Benchmark for C4H5N3O4S (P21/c)

### Volume
| source | value | notes |
|---|---|---|
| r2SCAN+rVV10 | 9.85 Å³/atom | calculated |
| experiment | 10.30 Å³/atom | 150 K, diffraction |